DFT results

Calculations on NaHfI5 (C2/m) with r²SCAN yield a V/N of 42.2 A^3/atom.
In experiments on Sb (R-3m), the volume is 30.14 Å³/atom (diffraction). With GGA-PBE, we obtain for Sb (P6/mmm) a V/N of 27.5 A^3/atom.
Calculations on CsNaBi2O4 (C2) with HSEsol yield a V/N of 20.5 A^3/atom.
Experiment gives CaGa2Al2 (I4/mmm) a volume of 20.16 Å³/atom (diffraction). With GGA-PBE, we obtain for CaGa2Al2 (I4/mmm) a V/N of 20.2 A^3/atom.
With r²SCAN, we obtain for WMo5BC3 (Amm2) a V/N of 11.5 A^3/atom.
With r²SCAN, we obtain for Hg2ReO4(OH) (P-1) a V/N of 17.3 A^3/atom.
Calculations on BeFeF5 (C2/c) with r2SCAN+U yield a V/N of 12.0 A^3/atom.
With r²SCAN, we obtain for CsFe2O4 (I-4) a V/N of 19.1 A^3/atom.
With r²SCAN, we obtain for Fe4BeP (I422) a V/N of 10.6 A^3/atom.
With GGA-PBE, we obtain for CsInSe2 (C2/c) a V/N of 40.9 A^3/atom.
With PBE0, we obtain for rubidium hexafluorobromate (Fm-3m) a V/N of 26.0 A^3/atom.
With r2SCAN+D4, we obtain for U2RhBi2 (Pn-3m) a V/N of 28.7 A^3/atom.
Calculations on Li2SrH4 (Cmmm) with r²SCAN yield a V/N of 12.6 A^3/atom.
Calculations on NiPCl8 (F-43m) with r2SCAN+rVV10 yield a V/N of 27.1 A^3/atom.
Calculations on SrRuH8 (I4mm) (nonmagnetic calculation) with r²SCAN yield a V/N of 9.2 A^3/atom.
Calculations on Mn2Fe3Co8Si3 (Pm-3m) with r²SCAN yield a V/N of 11.1 A^3/atom.